First-principles data

Within GGA-PBE, CuPt-ordered InGaP2 (R3m, rhombohedral) (-1% biaxial strain in the (0001) plane) (remark: without LO-TO splitting) is found to have a highest-frequency Γ mode without LO–TO splitting of 341 cm-1. When unstrained InGaP2 (alloy, F-43m) is measured, the highest zone-centre phonon is 372 cm⁻¹ (infrared transmission).
NbMoAs2 (Pmm2, orthorhombic) was studied in PET-OMAD-S (machine-learned potential), where its volume equals 16.4 Å³/atom.
Within GGA-PBE, Ba2H6CoO6 (P21/c) (+3.6% biaxial strain in the (010) plane) is found to have a volume of 11.4 Å³/atom. Experimentally, unstrained Ba2H6CoO6 (P21/c) has a volume of 10.73 Å³/atom (298 K, diffraction).
Hg3V5O14 (P31m, trigonal) was studied in r²SCAN, where its net magnetization equals 0.12 μB per atom.
CaSrSn2O6 (Pmm2, orthorhombic) was studied in MACE-MPA-0 (machine-learned potential), where its ΔH_f equals -2.30 eV/atom.
Ga2Al2N3As (P3m1, trigonal) (+1.2% shear strain between [0001] and [1-100]) was studied in PBE+D3(BJ), where its theoretical band gap E_g equals 0.00 eV.
CsRbTeI6 (F-43m, cubic) (+3% uniaxial strain along [001]) was studied in PET-OMat-S (machine-learned potential), where its strain energy equals 1.256 meV atom⁻¹ and its uniaxial tensile stress (negative in compression) equals 0.271 GPa.
Within r2SCAN+rVV10, NaO (P63/mmc) (remark: doubtful) is found to have a density of states N(E) averaged over approximately E_F ± 0.4 eV of 1.734 states/eV per atom.
Na2InCrO4 (C2/m) (+1.5% biaxial strain in the (001) plane) was studied in MACE-MPA-0 (machine-learned potential), where its volume equals 12.2 Å³/atom.
Within PET-OMat-S (machine-learned potential), Cd2ZnS2Se (I-4m2) (+0.5% biaxial strain in the (001) plane) (remark: without LO-TO splitting) is found to have a highest-frequency Γ mode without LO–TO splitting of 278 cm-1.
Within GLLB-SC, Al4Sb3P (P-43m, cubic) (+3% uniaxial strain along [111], other dimensions held) is found to have a theoretical band gap E_g of 1.53 eV.
Zr2N2ClBr (Pmm2, orthorhombic) (+1.6% biaxial strain in the (001) plane, other dimensions held) was studied in PBE+D3(BJ) (remark: without LO-TO splitting), where its highest-frequency Γ mode without LO–TO splitting equals 608 cm-1.